Compound	Symmetry	Case	Functional	Remark	Theoretical bandgap [eV]	observed
lutetium oxyselenide (Lu2O2Se)	P-3m1, no. 164	-	GW (G₀W₀@PBE)	doubtful	3.3	-
In2PAs	I-42d, no. 122	+2.4% biaxial strain in the (100) plane, other dimensions held	GGA-PBE	-	0.0	-
β-silicon nitride	P6_3/m, no. 176	started as P63/m	HSE06@PBE	-	5.8	Si3N4 (amorphous): band gap = 5.0 eV (298 K)
PbZn3Se2Te2	Cm, no. 8	+2.4% biaxial strain in the (010) plane, other dimensions held	HSE06@PBE	-	1.5	-
MgZnGe2O6	R3, no. 146	-2% biaxial strain in the (0001) plane	HSE06@PBE	-	5.2	-
niobium pentachloride (NbCl5)	Cmcm, no. 63	-	r2SCAN+D3(BJ)-ATM	doubtful: the gap is so narrow that the bands may be crossed or inverted	0.1	NbCl5 (C2/m): band gap = 2.7 eV
L12 Ni3Pt	-	-	rVV10	-	0.0	-
CuHgSBr	Pmma	+2% biaxial strain in the (100) plane	revTPSS	-	0.6	-
germanium monotelluride (GeTe)	F-43m, no. 216	-	optB88-vdW	doubtful: so small a gap may close between the k-points	0.0	GeTe (amorphous): optical gap = 0.5 eV (300 K, photon energy where absorption coefficient is 100 cm-1, optical absorption)
BiTe	P-3m1	-	PBE+D3(BJ)	doubtful: the gap is so narrow that the bands may be crossed or inverted	0.1	-
Zn2Ga3AlO8	R-3m, no. 166	+1.5% biaxial strain in the (0001) plane	PBE0@PBE	-	5.2	-
Ni6AuCu2Sn3	Immm, no. 71	+1% biaxial strain in the (100) plane	r²SCAN	-	0.0	-
CeRu2Si2	I4/mmm, no. 139	-0.5% biaxial strain in the (001) plane	RPBE	-	0.0	unstrained CeRu2Si2 (I4/mmm): band gap = 0 eV (a metal, no gap)
Al3GaAs4	P-43m	+4.5% biaxial strain in the (111) plane	GGA-PBEsol	-	0.4	unstrained Ga0.25Al0.75As (alloy, F-43m): band gap = 2.0 eV (300 K, indirect, Schottky barrier photoresponse)
Li2Ca2AsSb	P4mm, no. 99	-	GW (G₀W₀@PBEsol)	-	1.6	-
Ba2ZrSnO6	Fm-3m	+2.4% shear strain between [001] and [110]	rev-vdW-DF2	-	4.1	unstrained BaZr0.5Sn0.5O3 (alloy, Pm-3m): band gap = 4.2 eV (UV-vis diffuse reflectance at room temperature)
Mo4S7Se	Pm	-4.5% biaxial strain in the (001) plane	GFN1-xTB (tight binding)	doubtful: it relaxed to a cell whose proportions differ from the given one's by over 8%	1.3	-
zirconium titanate (ZrTiO4)	Pmma, no. 51	-	r²SCAN	-	2.6	ZrTiO4 (alloy, Pbcn): band gap = 3.65 eV (diffuse reflectance at room temperature)
BaSrZr2O6	P4/mmm, no. 123	-	PBE0@PBE	-	5.8	-
MgZnO2	P3m1	-1.5% biaxial strain in the (11-20) plane	PBEsol+D3	-	1.8	Mg0.5Zn0.5O (alloy): band gap = 4.5 eV (film)
GaBP2	P3m1, no. 156	-	SCAN	-	0.6	-
Mn2FeNi	P4mm, no. 99	+4.5% uniaxial strain along [100], other dimensions held	GGA-PBEsol	doubtful	0.0	-
SbSc2BN4	Cm	at 5 GPa	GGA-PBEsol	-	1.2	-
GaAl3N4	P3m1	+0.8% uniaxial strain along [0001]	GW (G₀W₀@PBE)	-	4.9	Al0.75Ga0.25N (alloy, wurtzite, P63mc): band gap = 5.25 eV (film, 300 K, deep-UV photoluminescence)
Ca3Ga2O5Cl2	I4/mmm, no. 139	+2% uniaxial strain along [110]	r2SCAN+rVV10	-	3.1	-
NaLiNb2O6	R3, no. 146	-	GGA-PBE	-	4.0	-
K3Ta2NbSe9	P4/mmm	-	r2SCAN+D3(BJ)-ATM	-	0.0	-
scandium oxysulfide (Sc2O2S)	I4/mmm, no. 139	on the lattice of Sc2O2Se	GW (G₀W₀@PBE)	-	3.2	-
AlTaO4	Cm	on the lattice of VTaO4	HSE03	-	4.6	-
SnZnO2	P4mm, no. 99	at 4 GPa	HSE06@PBE	-	1.5	-
KLiBi2O6	R32, no. 155	on the lattice of KLiNb2O6	GGA-PBE	-	0.3	-
ZIS (ZnIn2S4)	-	two-dimensional crystal, +2.4% biaxial strain in its plane	GGA-PBEsol	-	0.0	-